Relaxed structures from a DFT study of interstitial Fe in HfSiO4 (I41/amd)

They can include metastable forms and reference structures, such as a clean host or a free molecule. Learned potentials proposed many of the starting structures, and made any amorphous part.

A periodic cell (FeHf42O168Si42, charge -2), relaxed in r2SCAN:
253
Lattice="-13.1625 0 5.9708 -6.5812 -13.1625 0 3.2906 3.2906 14.927" pbc="T T T"
O -4.504 -8.22 0.309
Si -3.292 -4.941 0.751
O -6.813 -12.765 1.062
O -6.566 -10.306 1.169
O -9.85 -12.736 1.812
O -3.293 -6.156 1.829
O -3.294 -3.721 1.828
Si -6.581 -4.938 2.237
Hf -3.29 -1.642 2.237
Si -6.293 -11.531 2.297
O -7.798 -8.201 2.654
O -5.367 -8.215 2.679
O -1.227 -1.656 2.655
O -5.367 -1.637 2.654
O -7.688 -11.577 3.314
O -11.907 -11.518 3.312
O -7.799 -4.921 3.318
O -5.365 -4.92 3.317
O -5.406 -10.934 3.6
Hf -9.792 -11.52 3.715
Si -6.596 -8.199 3.748
Hf -9.868 -4.921 3.738
Hf -3.295 -4.945 3.724
Si -6.581 -1.634 3.734
O -9.848 -9.435 4.149
O -3.294 -2.864 4.146
O -3.283 -0.431 4.137
O -9.873 -7.001 4.154
O -3.292 -7 4.158
O -9.874 -2.844 4.15
O -13.185 -9.441 4.807
O -13.162 -7.01 4.808
O -6.57 -6.956 4.803
O -6.576 -2.851 4.81
O -6.588 -0.424 4.818
O 0.038 -0.411 4.819
O -6.745 -9.329 4.911
Hf -13.24 -11.518 5.24
Hf -6.588 -11.441 5.229
Si -9.879 -8.221 5.231
Hf -13.167 -4.945 5.23
Hf -6.577 -4.914 5.226
Si -9.864 -1.617 5.228
Si -3.291 -1.644 5.219
O -15.344 -11.571 5.637
O -11.127 -11.518 5.644
O -8.684 -11.505 5.631
O -11.087 -4.929 5.644
O -8.655 -4.932 5.64
O -4.505 -4.926 5.639
O -2.071 -4.929 5.638
O -15.234 -8.204 6.304
O -11.107 -8.237 6.297
O -8.689 -8.18 6.341
O -4.512 -8.24 6.293
O -11.085 -1.668 6.313
O -8.641 -1.66 6.299
O -4.504 -1.64 6.302
O -2.073 -1.64 6.298
Si -16.731 -11.535 6.66
Si -9.908 -11.513 6.707
Hf -13.175 -8.235 6.718
Hf -6.603 -8.2 6.728
Si -9.869 -4.941 6.723
Si -3.288 -4.931 6.716
Hf -13.212 -1.669 6.669
Hf -6.581 -1.63 6.722
O -13.203 -10.301 7.128
O -13.156 -6.165 7.136
O -6.584 -6.132 7.135
O -13.185 -3.748 7.115
O -6.571 -3.706 7.135
O -6.602 0.429 7.146
O -6.601 -10.281 7.157
O -0.031 0.426 7.157
Fe -11.498 0.14 7.479
O -16.461 -10.304 7.78
O -9.882 -10.299 7.796
O -9.886 -6.16 7.801
O -3.293 -6.148 7.793
O -9.847 -3.746 7.818
O -3.286 -3.715 7.796
O -3.293 0.433 7.795
O -9.601 0.392 7.89
Si -13.199 -11.509 8.22
Si -6.597 -11.512 8.215
Hf -16.458 -8.277 8.212
Hf -9.881 -8.229 8.213
Hf -3.296 -8.234 8.199
Si -13.166 -4.944 8.21
Si -6.577 -4.92 8.215
Hf -3.279 -1.639 8.205
Hf -9.816 -1.667 8.266
O -14.374 -8.213 8.62
O -11.947 -8.231 8.629
O -7.806 -8.21 8.638
O -5.37 -8.211 8.62
O -11.95 -1.68 8.614
O -7.749 -1.677 8.636
O -5.333 -1.639 8.634
O -1.214 -1.642 8.621
O -14.372 -11.475 9.334
O -11.953 -11.509 9.275
O -14.379 -4.937 9.293
O -11.947 -4.929 9.29
O -7.79 -4.933 9.298
O -5.359 -4.924 9.289
O 1.207 1.644 9.287
O -1.228 1.657 9.302
Hf -16.543 -11.543 9.633
Hf -9.89 -11.515 9.7
Si -13.166 -8.217 9.705
Si -6.58 -8.217 9.706
Hf -9.868 -4.944 9.704
Hf -3.285 -4.94 9.705
Si -13.169 -1.617 9.7
Si -6.544 -1.647 9.716
Si 0.001 -1.633 9.7
O -16.385 -9.436 10.114
O -9.87 -9.443 10.12
O -9.871 -7.011 10.123
O -3.3 -7.016 10.102
O -3.277 -2.861 10.119
O -3.285 -0.427 10.117
O -9.852 -2.887 10.154
O -9.888 -0.454 10.16
O -13.155 -9.423 10.796
O -6.58 -9.438 10.778
O -13.162 -6.996 10.782
O -6.573 -7 10.784
O -6.557 -2.862 10.796
O -13.163 -2.844 10.779
O -6.566 -0.43 10.791
O -0.004 -0.416 10.776
Hf -13.194 -11.506 11.184
Si -16.445 -8.232 11.192
Si -9.864 -8.228 11.202
Si -3.3 -8.243 11.18
Hf -13.164 -4.918 11.193
Hf -6.576 -4.933 11.202
Si -9.869 -1.664 11.226
Si -3.286 -1.644 11.196
Hf -0.012 1.657 11.191
O -15.232 -11.536 11.627
O -2.068 -4.95 11.615
O -11.088 -4.938 11.614
O -8.651 -4.944 11.614
O -4.502 -4.924 11.595
O -4.518 1.647 11.602
O -2.086 1.649 11.612
O 2.063 1.637 11.594
O -17.691 -11.588 11.677
O -15.237 -8.213 12.286
O -11.083 -8.222 12.275
O -8.648 -8.226 12.282
O -4.51 -8.236 12.258
O -11.08 -1.672 12.307
O -8.645 -1.658 12.297
O -4.502 -1.644 12.276
O -2.071 -1.636 12.275
Hf -13.159 -8.219 12.688
Hf -6.555 -8.215 12.701
Si -9.869 -4.94 12.69
Si -3.295 -4.937 12.69
Hf -13.156 -1.62 12.68
Hf -6.572 -1.636 12.697
Hf -0.003 -1.631 12.687
Si -9.867 1.62 12.692
Si -3.307 1.644 12.686
O -13.163 -10.292 13.104
O -6.596 -10.296 13.098
O -13.162 -6.14 13.098
O -6.583 -6.135 13.097
O -13.164 -3.707 13.095
O -6.576 -3.71 13.109
O -6.581 0.43 13.109
O -0.023 0.436 13.09
O -16.449 -10.312 13.763
O -9.885 -10.3 13.766
O -9.87 -6.155 13.77
O -3.359 -6.142 13.766
O -9.86 -3.726 13.772
O -3.285 -3.71 13.756
O -9.846 0.416 13.795
O -3.303 0.428 13.767
Hf -9.86 -8.227 14.187
Hf -3.22 -8.241 14.227
Si -13.161 -4.922 14.175
Si -6.574 -4.928 14.187
Hf -9.864 -1.651 14.198
Hf -3.285 -1.654 14.188
Si -0.033 1.647 14.172
Si -6.582 1.652 14.18
O -14.379 -8.222 14.59
O -11.941 -8.214 14.581
O -7.793 -8.218 14.611
O -5.373 -8.188 14.554
O -11.94 -1.639 14.602
O -7.79 -1.642 14.606
O -5.361 -1.638 14.599
O -1.218 -1.627 14.598
O -11.938 -4.918 15.247
O 1.174 1.617 15.25
O -14.379 -4.924 15.253
O -7.792 -4.937 15.264
O -5.366 -4.92 15.27
O -5.366 1.647 15.259
O -7.798 1.655 15.258
O -1.244 1.652 15.254
Si -13.156 -8.22 15.664
Si -6.548 -8.219 15.669
Hf -3.283 -4.984 15.677
Hf -9.861 -4.937 15.674
Si -6.574 -1.636 15.684
Hf -9.876 1.641 15.66
Hf -3.302 1.647 15.677
O -16.486 -9.449 16.054
O -9.87 -9.438 16.087
O -9.863 -7.007 16.089
O -9.854 -2.861 16.087
O -3.287 -2.862 16.086
O -9.875 -0.435 16.096
O -3.295 -0.425 16.089
O -13.138 -9.444 16.724
O -13.148 -6.989 16.723
O -6.541 -7.007 16.758
O -6.577 -2.852 16.762
O -13.163 -2.845 16.751
O -6.578 -0.418 16.76
Si -9.837 -8.223 17.177
Hf -13.143 -4.912 17.157
Hf -6.566 -4.934 17.172
Si -9.868 -1.65 17.173
Hf -6.588 1.67 17.17
O -11.056 -4.892 17.546
O -8.638 -4.943 17.588
O -8.663 1.624 17.551
O -4.509 1.655 17.584
O -15.221 -8.284 18.168
O -11.09 -1.654 18.244
O -11.062 -8.215 18.25
O -8.652 -1.649 18.251
Hf -13.159 -8.155 18.65
Si -9.874 1.63 18.633
Si -9.865 -4.935 18.654
O -13.008 -6.046 18.977
O -13.175 -3.672 19.081
O -6.618 2.88 19.064
O -9.888 0.407 19.708
O -9.851 2.843 19.697
Si -13.147 -4.913 20.138
O -14.349 -7.677 20.283
O -11.95 -1.643 20.564

A periodic cell (FeHf42O168Si42, charge -1, atomic moments summing to 1.1 μB), relaxed in r2SCAN with forces of up to 0.11 eV/Å left:
253
Lattice="-13.1625 0 5.9708 -6.5812 -13.1625 0 3.2906 3.2906 14.927" pbc="T T T"
O -4.51 -8.232 0.34
Si -3.296 -4.934 0.746
O -6.922 -12.747 1.035
O -6.592 -10.301 1.156
O -9.865 -12.733 1.808
O -3.295 -6.148 1.827
O -3.301 -3.718 1.825
Si -6.584 -4.938 2.238
Hf -3.293 -1.641 2.23
Si -6.348 -11.539 2.271
O -1.226 -1.661 2.649
O -7.805 -8.205 2.653
O -5.369 -8.223 2.684
O -5.366 -1.638 2.652
O -7.702 -11.555 3.316
O -11.916 -11.517 3.312
O -7.802 -4.928 3.317
O -5.368 -4.922 3.318
O -5.378 -11.039 3.571
Hf -9.789 -11.52 3.711
Si -6.602 -8.202 3.748
Hf -9.872 -4.941 3.73
Hf -3.298 -4.927 3.728
Si -6.579 -1.638 3.732
O -9.856 -9.442 4.144
O -9.881 -7.012 4.149
O -9.865 -2.869 4.137
O -3.295 -2.858 4.144
O -3.28 -0.425 4.134
O -3.298 -6.992 4.157
O -13.172 -9.444 4.81
O -13.167 -7.014 4.81
O -6.579 -6.964 4.806
O -6.576 -2.853 4.811
O -6.583 -0.424 4.814
O 0.035 -0.413 4.806
O -6.709 -9.351 4.894
Hf -13.166 -11.513 5.222
Hf -6.58 -11.457 5.227
Si -9.882 -8.229 5.228
Hf -13.169 -4.949 5.228
Hf -6.582 -4.919 5.226
Si -9.853 -1.658 5.221
Si -3.288 -1.637 5.217
O -17.654 -11.431 5.543
O -15.254 -11.496 5.64
O -11.098 -11.518 5.64
O -8.666 -11.507 5.629
O -11.09 -4.938 5.639
O -8.659 -4.939 5.638
O -4.509 -4.923 5.639
O -2.076 -4.926 5.638
O -15.241 -8.217 6.304
O -11.106 -8.241 6.299
O -8.687 -8.192 6.33
O -4.514 -8.226 6.304
O -11.078 -1.699 6.298
O -8.64 -1.666 6.301
O -4.502 -1.634 6.3
O -2.071 -1.636 6.297
Si -16.495 -11.48 6.722
Si -9.882 -11.514 6.709
Hf -13.175 -8.232 6.718
Hf -6.604 -8.206 6.725
Si -9.874 -4.949 6.718
Si -3.292 -4.928 6.717
Hf -13.235 -1.672 6.654
Hf -6.573 -1.635 6.719
O -13.173 -10.299 7.132
O -13.163 -6.169 7.136
O -6.587 -6.136 7.135
O -13.185 -3.752 7.108
O -6.577 -3.707 7.135
O -6.59 0.432 7.137
O -0.017 0.424 7.148
O -6.593 -10.284 7.152
Fe -11.615 0.121 7.373
O -16.432 -10.275 7.814
O -9.872 -10.3 7.796
O -9.889 -6.162 7.8
O -3.297 -6.144 7.796
O -9.852 -3.748 7.811
O -3.289 -3.712 7.796
O -9.688 0.425 7.807
O -3.285 0.433 7.795
Si -13.178 -11.511 8.216
Si -6.588 -11.515 8.21
Hf -16.46 -8.222 8.227
Hf -9.884 -8.229 8.211
Hf -3.299 -8.224 8.214
Si -13.17 -4.944 8.207
Si -6.583 -4.923 8.214
Hf -9.833 -1.691 8.238
Hf -3.281 -1.64 8.207
O -14.381 -8.212 8.622
O -11.952 -8.23 8.628
O -7.809 -8.217 8.632
O -5.371 -8.216 8.626
O -11.936 -1.694 8.621
O -7.766 -1.655 8.629
O -5.344 -1.638 8.627
O -1.216 -1.648 8.62
O -14.375 -11.493 9.313
O -11.947 -11.512 9.282
O -14.384 -4.936 9.291
O -11.952 -4.93 9.287
O -7.798 -4.933 9.295
O -5.366 -4.926 9.291
O -1.22 1.65 9.297
O 1.214 1.644 9.284
Hf -16.496 -11.499 9.728
Hf -9.879 -11.516 9.702
Si -13.17 -8.217 9.705
Si -6.587 -8.221 9.703
Hf -9.875 -4.945 9.706
Hf -3.294 -4.933 9.702
Si -13.167 -1.626 9.693
Si -6.558 -1.643 9.709
Si 0 -1.648 9.698
O -16.395 -9.422 10.137
O -9.878 -9.444 10.118
O -9.88 -7.011 10.121
O -3.301 -7.01 10.11
O -9.856 -2.87 10.134
O -3.287 -2.86 10.116
O -9.893 -0.43 10.12
O -3.286 -0.426 10.116
O -13.167 -9.429 10.791
O -6.587 -9.441 10.777
O -13.167 -6.999 10.783
O -6.587 -7.005 10.782
O -6.568 -2.858 10.788
O -13.168 -2.846 10.779
O -6.57 -0.426 10.785
O -0.004 -0.43 10.775
Hf -13.171 -11.508 11.187
Si -16.448 -8.209 11.208
Si -9.88 -8.228 11.198
Si -3.295 -8.229 11.192
Hf -13.168 -4.92 11.193
Hf -6.585 -4.931 11.198
Si -9.872 -1.641 11.202
Si -3.29 -1.644 11.195
Hf -0.011 1.646 11.187
O -15.236 -11.519 11.616
O -11.094 -4.934 11.608
O -8.661 -4.941 11.61
O -4.511 -4.931 11.605
O -2.08 -4.94 11.606
O -4.516 1.647 11.604
O -2.086 1.648 11.609
O 2.064 1.626 11.585
O -17.667 -11.559 11.673
O -15.239 -8.2 12.296
O -11.097 -8.224 12.274
O -8.665 -8.227 12.277
O -4.518 -8.222 12.262
O -11.081 -1.651 12.289
O -8.651 -1.637 12.276
O -4.507 -1.644 12.274
O -2.075 -1.645 12.274
Hf -13.167 -8.218 12.692
Hf -6.591 -8.217 12.684
Si -9.877 -4.939 12.688
Si -3.296 -4.935 12.69
Hf -13.157 -1.626 12.677
Hf -6.579 -1.64 12.69
Hf -0.005 -1.647 12.684
Si -9.856 1.635 12.71
Si -3.304 1.643 12.687
O -13.167 -10.294 13.102
O -6.601 -10.299 13.093
O -13.166 -6.144 13.102
O -6.599 -6.138 13.091
O -13.165 -3.711 13.098
O -6.586 -3.713 13.103
O -6.585 0.432 13.103
O -0.03 0.428 13.084
O -16.438 -10.301 13.777
O -9.89 -10.3 13.765
O -9.883 -6.154 13.768
O -3.312 -6.151 13.762
O -9.869 -3.724 13.768
O -3.289 -3.716 13.764
O -9.839 0.423 13.795
O -3.304 0.426 13.764
Hf -9.88 -8.229 14.185
Hf -3.331 -8.232 14.192
Si -13.165 -4.926 14.179
Si -6.586 -4.931 14.181
Hf -9.869 -1.651 14.19
Hf -3.292 -1.655 14.187
Si -0.047 1.641 14.165
Si -6.584 1.65 14.178
O -5.416 -8.175 14.539
O -14.384 -8.223 14.602
O -11.952 -8.223 14.591
O -7.82 -8.222 14.605
O -7.797 -1.65 14.596
O -11.942 -1.647 14.597
O -5.366 -1.646 14.593
O -1.221 -1.639 14.593
O 1.155 1.611 15.246
O -1.256 1.65 15.248
O -14.382 -4.933 15.259
O -11.948 -4.93 15.258
O -7.802 -4.941 15.262
O -5.372 -4.931 15.261
O -5.37 1.646 15.26
O -7.795 1.653 15.261
Si -13.164 -8.226 15.676
Si -6.583 -8.219 15.666
Hf -3.294 -4.976 15.683
Hf -9.874 -4.941 15.675
Si -6.581 -1.647 15.674
Hf -9.873 1.64 15.671
Hf -3.304 1.644 15.677
O -16.468 -9.445 16.081
O -9.877 -9.442 16.086
O -9.873 -7.011 16.089
O -9.868 -2.869 16.087
O -3.289 -2.864 16.089
O -9.876 -0.44 16.092
O -3.297 -0.429 16.086
O -13.153 -9.446 16.749
O -13.154 -7.004 16.747
O -6.583 -0.43 16.749
O -6.559 -7.009 16.754
O -13.167 -2.862 16.751
O -6.582 -2.862 16.755
Si -9.849 -8.228 17.173
Hf -13.164 -4.934 17.168
Hf -6.579 -4.937 17.168
Si -9.874 -1.656 17.169
Hf -6.582 1.645 17.163
O -11.087 -4.93 17.575
O -8.655 -4.943 17.582
O -8.657 1.62 17.558
O -4.508 1.648 17.582
O -15.231 -8.234 18.214
O -11.095 -1.661 18.241
O -8.656 -1.655 18.247
O -11.07 -8.227 18.25
Si -9.879 1.625 18.628
Hf -13.159 -8.216 18.655
Si -9.874 -4.939 18.658
O -13.149 -6.131 19.055
O -13.176 -3.712 19.075
O -6.583 2.856 19.077
O -9.896 0.404 19.701
O -9.879 2.849 19.677
Si -13.169 -4.931 20.154
O -11.956 -1.649 20.559

A periodic cell (FeHf42O168Si42, charge +1, atomic moments summing to 2.9 μB), relaxed in r2SCAN:
253
Lattice="-13.1625 0 5.9708 -6.5812 -13.1625 0 3.2906 3.2906 14.927" pbc="T T T"
O -4.508 -8.218 0.337
Si -3.292 -4.923 0.743
O -6.637 -10.255 1.142
O -6.852 -12.684 1.18
O -9.87 -12.724 1.824
O -3.288 -6.136 1.825
O -3.297 -3.709 1.825
Si -6.695 -11.427 2.245
Si -6.583 -4.92 2.244
Hf -3.319 -1.639 2.24
O -5.364 -8.218 2.649
O -1.231 -1.681 2.645
O -7.798 -8.218 2.657
O -5.375 -1.634 2.656
O -11.953 -11.515 3.315
O -7.799 -4.928 3.322
O -5.366 -4.929 3.322
O -7.825 -11.43 3.379
Hf -9.897 -11.507 3.743
Si -6.578 -8.221 3.733
Hf -9.872 -4.942 3.73
Hf -3.293 -4.923 3.735
Si -6.59 -1.642 3.735
O -9.883 -9.442 4.145
O -9.875 -7.011 4.146
O -3.293 -6.999 4.146
O -9.873 -2.864 4.142
O -3.294 -2.854 4.143
O -3.283 -0.421 4.143
O -6.552 -9.451 4.802
O -13.152 -9.448 4.807
O -13.163 -7.019 4.808
O -6.581 -7.011 4.817
O -6.576 -2.859 4.814
O -6.589 -0.425 4.815
O -0.013 -0.417 4.785
Hf -13.139 -11.514 5.212
Hf -6.597 -11.515 5.248
Si -9.874 -8.228 5.225
Hf -13.166 -4.964 5.214
Hf -6.579 -4.935 5.228
Si -9.849 -1.657 5.225
Si -3.282 -1.639 5.223
O -11.083 -11.519 5.64
O -15.21 -11.433 5.577
O -11.091 -4.943 5.64
O -8.655 -4.945 5.637
O -4.505 -4.932 5.638
O -2.073 -4.93 5.637
O -8.654 -11.522 5.658
O -17.679 -11.568 5.769
O -15.237 -8.223 6.299
O -11.088 -8.233 6.306
O -8.652 -8.238 6.299
O -4.51 -8.214 6.309
O -11.085 -1.679 6.301
O -8.64 -1.684 6.312
O -4.497 -1.638 6.301
O -2.063 -1.641 6.299
Si -9.871 -11.523 6.729
Si -16.34 -11.428 6.712
Hf -13.161 -8.236 6.717
Hf -6.581 -8.22 6.719
Si -9.871 -4.967 6.713
Si -3.289 -4.933 6.719
Hf -13.264 -1.743 6.684
Hf -6.553 -1.648 6.717
O -13.164 -10.306 7.131
O -6.575 -10.304 7.127
O -13.163 -6.174 7.13
O -6.582 -6.152 7.132
O -13.174 -3.76 7.119
O -6.573 -3.72 7.131
O -6.584 0.43 7.132
O 0.01 0.432 7.124
Fe -11.518 0.024 7.463
O -16.398 -10.257 7.816
O -9.874 -10.306 7.802
O -9.872 -6.177 7.795
O -3.29 -6.149 7.8
O -9.862 -3.761 7.807
O -3.285 -3.717 7.797
O -3.289 0.423 7.802
O -9.602 0.477 7.776
Si -13.147 -11.519 8.215
Hf -16.45 -8.188 8.215
Hf -9.873 -8.24 8.211
Hf -3.293 -8.22 8.213
Si -13.164 -4.965 8.213
Si -6.578 -4.936 8.212
Hf -9.77 -1.744 8.243
Hf -3.271 -1.647 8.212
Si 0.003 1.644 8.212
O -14.379 -8.223 8.626
O -11.946 -8.236 8.625
O -7.797 -8.231 8.621
O -5.364 -8.225 8.626
O -11.949 -1.678 8.626
O -7.745 -1.662 8.629
O -5.332 -1.642 8.625
O -1.202 -1.643 8.619
O -18.518 -11.568 9.159
O -14.35 -11.494 9.316
O -11.932 -11.521 9.291
O -14.38 -4.942 9.29
O -11.944 -4.944 9.286
O -7.796 -4.937 9.291
O -5.362 -4.936 9.292
O -1.214 1.643 9.288
O 1.218 1.647 9.291
Hf -16.398 -11.482 9.723
Si -13.162 -8.228 9.704
Si -6.582 -8.226 9.702
Hf -9.868 -4.964 9.711
Hf -3.289 -4.931 9.702
Si -13.185 -1.656 9.703
Si -6.536 -1.646 9.714
Si 0.012 -1.644 9.701
Hf -3.285 1.641 9.707
O -16.459 -9.431 10.126
O -9.872 -9.448 10.118
O -9.875 -7.019 10.116
O -3.278 -7.007 10.125
O -9.842 -2.87 10.123
O -3.28 -2.86 10.117
O -9.873 -0.431 10.086
O -3.276 -0.429 10.119
O -13.162 -9.44 10.788
O -6.581 -9.441 10.783
O -13.163 -7.01 10.782
O -6.583 -7.01 10.783
O -13.161 -2.863 10.785
O -6.559 -2.861 10.79
O -6.564 -0.424 10.784
O 0.011 -0.427 10.78
Hf -13.147 -11.512 11.204
Si -16.457 -8.21 11.202
Si -9.879 -8.234 11.196
Si -3.279 -8.224 11.201
Hf -13.163 -4.941 11.197
Hf -6.58 -4.934 11.197
Si -9.867 -1.635 11.19
Si -3.283 -1.645 11.198
Hf -0.003 1.647 11.194
O -17.67 -11.516 11.575
O -15.244 -11.512 11.606
O -11.087 -4.936 11.603
O -8.655 -4.942 11.607
O -4.506 -4.929 11.608
O -2.072 -4.925 11.605
O -4.505 1.646 11.608
O -2.075 1.649 11.609
O 2.072 1.663 11.613
O -15.239 -8.218 12.278
O -11.095 -8.226 12.275
O -8.664 -8.225 12.275
O -4.503 -8.224 12.278
O -11.089 -1.637 12.259
O -8.651 -1.627 12.268
O -4.501 -1.64 12.277
O -2.069 -1.643 12.278
Si -16.468 -11.512 12.684
Hf -13.166 -8.224 12.688
Hf -6.601 -8.219 12.679
Si -9.872 -4.933 12.686
Si -3.288 -4.92 12.682
Hf -13.156 -1.651 12.689
Hf -6.575 -1.643 12.691
Hf 0 -1.645 12.685
Si -3.291 1.65 12.689
O -13.17 -10.299 13.103
O -6.597 -10.294 13.099
O -13.163 -6.15 13.1
O -6.584 -6.146 13.097
O -13.157 -3.719 13.101
O -6.585 -3.714 13.1
O -6.587 0.433 13.102
O -0.02 0.432 13.093
O -16.47 -10.296 13.762
O -9.884 -10.295 13.765
O -9.877 -6.147 13.766
O -3.287 -6.14 13.759
O -9.872 -3.712 13.76
O -3.288 -3.709 13.768
O -9.886 0.433 13.76
O -3.297 0.435 13.768
Hf -9.881 -8.222 14.177
Hf -3.347 -8.191 14.161
Si -13.161 -4.935 14.181
Si -6.584 -4.93 14.179
Hf -9.867 -1.642 14.177
Hf -3.29 -1.632 14.18
Si -6.592 1.648 14.182
Si -0.045 1.648 14.169
O -14.383 -8.228 14.594
O -11.951 -8.226 14.596
O -7.814 -8.224 14.592
O -5.395 -8.198 14.568
O -11.938 -1.644 14.587
O -7.798 -1.641 14.592
O -5.365 -1.64 14.594
O -1.217 -1.637 14.593
O -14.377 -4.936 15.261
O -11.946 -4.936 15.261
O -7.799 -4.933 15.259
O -5.367 -4.924 15.259
O -7.808 1.648 15.263
O -5.379 1.65 15.265
O 1.164 1.632 15.254
O -1.248 1.654 15.258
Si -13.168 -8.227 15.671
Si -6.599 -8.219 15.668
Hf -9.872 -4.932 15.669
Hf -3.294 -4.895 15.669
Si -6.582 -1.642 15.672
Hf -9.876 1.648 15.675
Hf -3.309 1.652 15.673
O -16.441 -9.441 16.094
O -9.874 -9.441 16.08
O -9.87 -7.005 16.081
O -9.87 -2.858 16.082
O -3.292 -2.844 16.089
O -9.87 -0.423 16.087
O -3.295 -0.416 16.09
O -13.173 -9.441 16.759
O -13.169 -7.014 16.757
O -6.582 -7.006 16.751
O -13.157 -2.86 16.75
O -6.582 -2.857 16.755
O -6.587 -0.426 16.753
Si -9.874 -8.223 17.153
Hf -13.164 -4.931 17.163
Hf -6.583 -4.93 17.165
Si -9.871 -1.644 17.163
Hf -6.587 1.64 17.166
O -11.092 -4.945 17.581
O -8.657 -4.935 17.573
O -8.654 1.653 17.593
O -4.518 1.65 17.586
O -11.09 -8.231 18.225
O -11.087 -1.652 18.243
O -8.657 -1.645 18.247
O -15.239 -8.227 18.281
Hf -13.148 -8.225 18.635
Si -9.871 -4.942 18.653
Si -9.875 1.656 18.663
O -13.192 -6.162 19.082
O -13.163 -3.721 19.067
O -6.568 2.873 19.099
O -9.901 0.421 19.729
O -9.871 2.859 19.768
Si -13.167 -4.932 20.15
O -11.947 -1.641 20.561
